First-principles data

PET-OMat-S+D3(BJ) (machine-learned potential) gives trigonal ordered Ti₀.₅Zr₀.₅S₁.₇₅Se₀.₂₅ [#156] a B0 of 42 GPa.
PET-OMat-S (machine-learned potential) predicts that tetragonal Lu₃Co₂Zn [#123] has a B0 of 74 GPa.
PET-MAD-S 1.6 (machine-learned potential) gives rhombohedral CaCu₄P₂ [#166] a B0 of 93 GPa.
LDA gives LiZrRhGe [F-43m] a B0 of 158 GPa.
MACE-MPA-0 (machine-learned potential) predicts that monoclinic Ti₂Nb₅ [#12] has a B0 of 123 GPa.
PET-OMat-S (machine-learned potential) gives HfZr2N [Cmc21] a B0 of 126 GPa.
rVV10 gives triclinic C₈H₇ClO₂Ru [#2] a B0 of 11 GPa.
PET-OMat-S (machine-learned potential) predicts that tetragonal TaNi₇ [#139] has a B0 of 205 GPa.
PET-OMat-S (machine-learned potential) gives trigonal Fe₂Co₅Ni₃ [#156] a B0 of 152 GPa.
r2SCAN gives monoclinic ZrWV₂C₄ [#12] a B0 of 284 GPa.
N12 gives rock-salt BaO a B0 of 75 GPa. Experimentally, BaO (Fm-3m) has a bulk modulus of 75.4 GPa.
r2SCAN predicts that monoclinic MgCuInTe₃ [#8] has a B0 of 44 GPa.
MACE-MPA-0 (machine-learned potential) gives monoclinic Sr₂Sc₂O₅ [#12] a B0 of 85 GPa.
SevenNet-0 (machine-learned potential) gives cubic FeIrMnGa [#216] a B0 of 180 GPa.
PET-OMAD-S (machine-learned potential) predicts that rhombohedral Li₂CaAg₂Bi₂ [#166] has a B0 of 40 GPa.
HSE03 gives rhombohedral ordered YTe₀.₅S₀.₅ [#160] a B0 of 80 GPa.
MACE-MPA-0 (machine-learned potential) predicts that monoclinic Li₅SbO₄ [#12] has a B0 of 67 GPa.
PBEsol predicts that monoclinic Cu₃PtZn [#15] has a B0 of 178 GPa.
PET-OMAD-S (machine-learned potential) gives cubic CaCu [#221] a B0 of 42 GPa.
PBEsol predicts that tetragonal ZnRhSi₂ [#129] has a B0 of 143 GPa.
PET-OMAD-S (machine-learned potential) predicts that fluorite-type MgF₂ has a B0 of 112 GPa. In experiments on MgF2 (rutile, P42/mnm), the bulk modulus is 100.93 GPa (polycrystal, 298 K, adiabatic, ultrasonic pulse).
PBEsol gives Ca2LuAgTe4 [P2/m] a B0 of 49 GPa.
PBEsol gives Mn6FeInO2 [Fm-3m] a B0 of 129 GPa.
SevenNet-0 (machine-learned potential) gives monoclinic ordered Hg₀.₂₅Cd₀.₂₅Zn₀.₅Te₀.₂₅Se₀.₇₅ [#6] a B0 of 43 GPa.